Computed values

When Ti2SrPbO6 (No. 225) is calculated with r²SCAN, the energy of formation is -3.0 eV/atom.
When Ge3Si3N8 (R3) is calculated with GGA-PBEsol (remark: doubtful: it includes the strain energy of another functional's geometry), the energy of formation is -0.6 eV/atom.
We ran GGA-PBE on delafossite CuEuO2 and found that its energy of formation is -2.0 eV/atom.
When NbPt3 (Pm-3m) is calculated with r²SCAN, the energy of formation is -0.6 eV/atom.
We ran GGA-PBE on CsGeI3 (P21/m) and found that its energy of formation is -1.0 eV/atom.
When ordered PbZr0.6Ti0.4O3 (No. 160) is calculated with GGA-PBE, the energy of formation is -2.4 eV/atom.
We ran LDA on BiGa (No. 166) and found that its energy of formation is 0.2 eV/atom.
When TaNbN2 (Cm) is calculated with PW91 (remark: doubtful: it includes the strain energy of another functional's geometry), the energy of formation is -1.2 eV/atom.
We ran optB88-vdW on SnZrBa2O6 (No. 225) (remark: doubtful: it includes the strain energy of another functional's geometry) and found that its energy of formation is -3.2 eV/atom.
When ordered Ta0.5Nb0.5P (No. 156) is calculated with PET-OMat-S (machine-learned potential), the energy of formation is -0.1 eV/atom.
We ran SevenNet-l3i5 (machine-learned potential) on Sr2LaRuO6 (R-3) and found that its energy of formation is -2.4 eV/atom.
We ran rev-vdW-DF2 on PtZrS2Se2 (No. 10) (remark: doubtful: it includes the strain energy of another functional's geometry) and found that its energy of formation is -0.9 eV/atom.
We ran GGA-PBEsol on Ga2CaLi (No. 216) and found that its energy of formation is -0.3 eV/atom.
We ran MACE-MPA-0 (machine-learned potential) on In3Sc2B3N8 (No. 6) and found that its energy of formation is -0.4 eV/atom.
When ordered Cd0.375Zn0.625O (No. 38) is calculated with MACE-MPA-0 (machine-learned potential), the energy of formation is -1.4 eV/atom.
We ran r²SCAN on Sn2InAu (No. 164) (remark: doubtful: it includes the strain energy of another functional's geometry) and found that its energy of formation is -0.1 eV/atom.
We ran GGA-PBEsol on In2Pd3Ag3Au2 (No. 6) (ordered Pm structure with 58% unlike-atom pairs) and found that its energy of formation is -0.1 eV/atom.
When Fe6PtPd5 (P4/mmm) is calculated with GGA-PBE, the energy of formation is -0.1 eV/atom.
We ran r2SCAN+rVV10 on PtTaSe4 (No. 10) (remark: doubtful: it includes the strain energy of another functional's geometry) and found that its energy of formation is -0.6 eV/atom.
We ran r²SCAN on CuAl5Se8 (F-43m) and found that its energy of formation is -0.9 eV/atom.
When Hg6SSe4Te (No. 156) is calculated with AM05 (remark: doubtful: it includes the strain energy of another functional's geometry), the energy of formation is -0.2 eV/atom.
When Fe4MnTi (No. 187) is calculated with GGA-PBE (remark: doubtful), the energy of formation is -0.1 eV/atom.
In the lab, TaS2 (P63/mmc) shows a formation enthalpy of -354 kJ/mol (powder, Kubaschewski's thermochemical tables). When TaS2 (No. 205) is calculated with PET-OMAD-S (machine-learned potential) (remark: doubtful: it includes the strain energy of another functional's geometry), the energy of formation is -0.7 eV/atom.
We ran vdW-DF-cx on MoHfTa2Se8 (No. 156) (remark: doubtful: it includes the strain energy of another functional's geometry) and found that its energy of formation is -0.8 eV/atom.